First-principles data

Compound; Symmetry; Functional; Result; lab value
Ta2Bi; P-3m1, #164; r2SCAN+rVV10; calculated band gap 0.00 eV; -
EuB2O3F2; Pnc2, #30; DFT-r2SCAN; calculated band gap 2.73 eV; -
Cs2HgNiCl6; Fm-3m, #225; r2SCAN+rVV10; lead of parallel spins over the best other order -62 meV per magnetic atom; -
Ag2WBr6; C2/m, #12; r2SCAN+rVV10; calculated band gap 0.00 eV; -
KCuCr2Se4; C2, #5; DFT-r2SCAN; "density 5.21 g/cm³; energy above competing phases 57 meV/atom; cohesive energy 3.55 eV/atom"; -
Rb3MnO4; I-42m, #121; DFT-PBE; magnetic moment 0.00 μB per atom; -
MoRe3P2; Pmn2_1, #31; DFT-r2SCAN; "density 14.37 g/cm³; energy above competing phases 73 meV/atom; cohesive energy 6.15 eV/atom; states at Fermi level 0.47 per eV per atom"; -
HfGeTe4; Cmc2_1, #36; r2SCAN+D4; "density 7.00 g/cm³; energy above competing phases -17 meV/atom"; density 7.35 g/cm³ (orthorhombic, 113 K, X-ray density)
KCuF4; I4/mcm, #140; DFT-r2SCAN; "largest atomic moment 1.11 μB; magnetisation 0.00 T; lead of parallel spins over the best other order -210 meV per magnetic atom"; -
CdZnAsBr7; P6_3mc, #186; DFT-HSE06; calculated least direct gap 1.93 eV; -
Cu2Te (copper(I) telluride); C2/m, #12; DFT-r2SCAN; volume 19.7 Å³ per atom; -
YIr2B2; Fddd, #70; DFT-r2SCAN; volume 14.6 Å³ per atom; volume 14.40 Å³/atom (diffraction)
W4MoC5; P-6m2, #187; DFT-r2SCAN; formation energy -0.17 eV per atom; -
Cs2LiBr3; I-4m2, #119; DD-r2SCANH with spin-orbit coupling; excess of the least direct gap over the band gap by DD-r2SCANH 0.00 eV; -
Li2S2; I4/mcm; DFT-HSE06; magnetic moment 0.00 μB per atom; -
Sn3Ir2S3; R-3, #148; DFT-HSE06; calculated band gap 0.34 eV; -
Fe5B; Cmcm, #63; DFT-r2SCAN; "largest atomic moment 2.74 μB; magnetisation 2.28 T; size of the spin polarisation at Fermi level 31 %; lead of parallel spins over the best other order 143 meV per magnetic atom"; -
Tl2O (thallium(I) oxide); P-3m1, #164; vdW-DF-cx; "calculated excess of a free layer's least direct gap over its band gap 0.00 eV; depth of a free layer's highest filled level below the vacuum's 4.93 eV; step in the vacuum level across a free layer 0.00 eV; calculated excess of a free layer's band gap over the crystal's 0.55 eV; net moment of a free layer 0 μB per nm²"; -
GdIr4Zn; Cmmm, #65; DFT-r2SCAN; magnetic moment 1.08 μB per atom; -
Rb2AuF4; I4/mmm; DFT-HSE06; calculated band gap 0.00 eV; -
anorpiment (arsenic trisulfide); -; DFT-HSE06; calculated band gap 2.67 eV; As2S3 (monoclinic, P21/c): band gap 2.6 eV
NaCd4P3; R-3m; DFT-r2SCAN; magnetic moment 0.00 μB per atom; -
K2NaSbF6; Fm-3m, #225; DFT-HSE06; calculated band gap 5.25 eV; -
K2NaCu3P2; R3m, #160; DD-r2SCANH with spin-orbit coupling; calculated band gap 1.77 eV; -
rock-salt barium selenide; Fm-3m, #225; DFT-HSE06; calculated band gap 2.83 eV; band gap 3.6 eV
Na3Fe4O8; P-4, #81; DFT-r2SCAN; "largest atomic moment 3.51 μB; magnetisation 0.06 T; lead of parallel spins over the best other order -360 meV per magnetic atom"; -
MgNi4P2; P42/mnm; r2SCAN+rVV10; magnetic moment 0.00 μB per atom; -
Cs3NiO2(O2); P-1; r2SCAN+U; "density 4.79 g/cm³; energy above competing phases 34 meV/atom"; -
Li3Lu3Te2O12; R3, #146; DFT-HSE06; volume 12.4 Å³ per atom; -
Ba2HgCdTe4; I-42m, #121; DFT-r2SCAN; magnetic moment 0.00 μB per atom; -
PbSbF9; C2/c, #15; DFT-r2SCAN; "energy to give off F2 1.53 eV per molecule; mass that the first step gives off as F2 7.6 %"; -
LiAu2TaS4; P2/m; HSE06+D3; formation energy -0.63 eV per atom; -